DFT results

rev-vdW-DF2 run on Ti₄O₄TeS₃ [I4mm] finished: heat of formation = -2.11 eV/atom
HSE06 run on MgCdBe₂Se₄ [P3m1] finished: heat of formation = -0.90 eV/atom
WC run on Co₂Pb₃ [P-3m1] finished: density of states within about 0.2 eV of the Fermi energy = 0.859 states/eV per atom, spin polarization near the Fermi level = -3.28 %, maximum atom-resolved spin moment = 0.693 Bohr magnetons
r2SCAN run on CoNiAgAl₃ [I4/mmm], I4/mmm ordered phase, 100% dissimilar pairs finished: a-axis length = 4.038 Å, cell length c = 19.23 Å, crystallographic density D_x = 6.492 g/cm³, mean distance to the closest neighbouring atom = 2.509 Å
mBEEF run on MnAg₂ [C2/m], ε_biax = +1.5% in the (010) plane finished: density of states within about 0.2 eV of the Fermi energy = 0.407 states/eV per atom, maximum atom-resolved spin moment = 4.205 Bohr magnetons
rev-vdW-DF2 run on Ge2SSe [Pmn21], -0.8% biaxial strain in the (010) plane finished: hole conductivity effective mass (directional harmonic mean) = 0.276 mₑ, strain-induced change in total energy = 1.029 meV/atom, average of the two in-plane principal stresses (tension taken as positive) = -0.824 GPa
r2SCAN+D3(BJ) run on C9H9ClN2O2 [P-1], +2.4% biaxial strain in the (001) plane, other dimensions held finished: mean distance to the closest neighbouring atom = 1.197 Å, minimum distance from Cl to its nearest neighbors = 1.748 Å, d_max from Cl to its first coordination shell = 1.748 Å
HSE03 run on In₂Al₂PAs₃ [Cmm2], ε_biax = -3% in the (001) plane finished: calculated direct gap E_g,dir = 1.515 eV
HSE06 run on Ba₂PdAu₃Ga₄ [P-4m2] (remark: without LO-TO splitting) finished: highest optical phonon frequency at Γ = 180 cm-1
r2SCAN+D3(BJ) run on carbon dioxide [R-3m] finished: C13 = 0.59 GPa, C33 = 26.15 GPa, C44 = 3.40 GPa, Voigt-Reuss-Hill Poisson ratio ν_VRH = 0.252 [measured: CO2 (Pa-3): Poisson's ratio 0.26 (80 K)]
PBEsol run on W5Te8 [C2/m] finished: heat of formation = 0.10 eV/atom
r2SCAN run on TiMo₃W₂PtAl [Pm] finished: mean atomic volume = 15.5 Å³ per atom
HSE06 run on Rb₂InBiI₆ [R3] finished: calculated direct gap E_g,dir = 1.671 eV
SevenNet-0 (machine-learned potential) run on TiTaNiSi₅ [P4/mmm] finished: lowest zone-centre optic mode frequency (negative when imaginary) = -87.29 cm-1
PBEsol run on Na₄HF₃ [Pm-3m] finished: mean atomic volume = 12.6 Å³ per atom
mBEEF run on Ga₆InN₂As₅ [Cm] (remark: doubtful: it includes the strain energy of another functional's geometry) finished: heat of formation = -0.21 eV/atom